Simulation summary

With DFT (PBEsol), we obtain for CuPt-ordered GaAlAs2 (space group R3m) a density of 4.388 g/cm³, a mean distance to the nearest neighbour of 2.466 Å, a lattice constant a of 4.012 Å, a lattice constant c of 20.08 Å and a mean distance from the As site to its 4 nearest neighbours of 2.468 Å. With DFT (r2SCAN), we obtain for AuSn (space group R-3m) a density of 11.42 g/cm³, a mean distance to the nearest neighbour of 2.853 Å, a lattice constant a of 3.848 Å and a lattice constant c of 10.74 Å. In the lab, AuSn (δ, NiAs type, P63/mmc) shows a density of 11.74 g/cm³. With DFT (r2SCAN), we obtain for Mg2Cd3HgSe6 (space group P3m1) a density of 5.222 g/cm³, a mean distance to the nearest neighbour of 2.618 Å, a lattice constant a of 4.304 Å, a lattice constant c of 21.02 Å and a mean distance from the Se site to its 4 nearest neighbours of 2.634 Å. With DFT (r2SCAN), we obtain for rocksalt CdSe (biaxial ε∥ = -2.4%, (110) plane) a density of 7.106 g/cm³, a mean distance to the nearest neighbour of 2.775 Å, a shortest distance from Cd to its first shell of neighbours of 2.775 Å, a longest distance from Cd to its first shell of neighbours of 2.841 Å and a strain normal to the (110) plane of 2.192 %. Experiment gives unstrained CdSe (hexagonal, class 6mm, P63mc) a density of 5.68 g/cm³. With DFT (r2SCAN), we obtain for TiGaTa2C4 (space group P2/m) a density of 10.15 g/cm³, a mean distance to the nearest neighbour of 2.197 Å, a lattice constant a of 5.427 Å, a lattice constant b of 3.124 Å, a lattice constant c of 5.433 Å and a β of the conventional cell of 110.5 °. Calculations on Mo2RuNi (space group I4/mmm) with DFT (r2SCAN) yield a density of 10.63 g/cm³, a mean distance to the nearest neighbour of 2.687 Å, a lattice constant a of 3.803 Å, a lattice constant c of 7.596 Å and a shortest distance from Ru to another atom of 2.687 Å. With DFT (r2SCAN), we obtain for CdPbSeTe (space group P3m1) a density of 5.918 g/cm³, a mean distance to the nearest neighbour of 2.847 Å, a lattice constant a of 4.516 Å, a lattice constant c of 16.71 Å and a mean distance from the Pb site to its 4 nearest neighbours of 3.031 Å. With DFT (PBEsol), we obtain for Al2AsPSe6Te2 (space group P1) a density of 4.545 g/cm³, a mean distance to the nearest neighbour of 2.370 Å, a lattice constant a of 6.359 Å, a lattice constant b of 6.597 Å, a lattice constant c of 7.933 Å and a mean distance from the Al site to its 4 nearest neighbours of 2.475 Å. With DFT (r2SCAN), we obtain for LiCa4B3N6 (space group Im-3m) a density of 2.649 g/cm³, a mean distance to the nearest neighbour of 1.741 Å, a lattice constant a of 7.085 Å and a mean distance from the Ca site to its 6 nearest neighbours of 2.543 Å. Experimentally, LiCa4B3N6 (Im-3m) has a density of 2.626 g/cm³ (cubic, X-ray density) and a = 7.115 Å (X-ray diffraction). Calculations on GaWCN (space group P3m1) with DFT (r2SCAN) yield a density of 9.503 g/cm³, a mean distance to the nearest neighbour of 1.993 Å, a lattice constant a of 3.143 Å, a lattice constant c of 5.710 Å and a mean distance from the Ga site to its 4 nearest neighbours of 1.974 Å. Calculations on Ca3Nb2O8 (space group C2/m) with DFT (r2SCAN) yield a density of 3.804 g/cm³, a mean distance to the nearest neighbour of 1.944 Å, a lattice constant a of 10.42 Å, a lattice constant b of 5.917 Å, a lattice constant c of 6.682 Å and a β of the conventional cell of 113.1 °. When Ca3Nb2O8 (phase not stated) is measured, the density is 4.23 g/cm³. With DFT (r2SCAN), we obtain for Y2OH4 (space group R-3m) a density of 4.816 g/cm³, a mean distance to the nearest neighbour of 2.170 Å, a lattice constant a of 3.555 Å, a lattice constant c of 18.70 Å and a mean distance from the O site to its 14 nearest neighbours of 2.581 Å.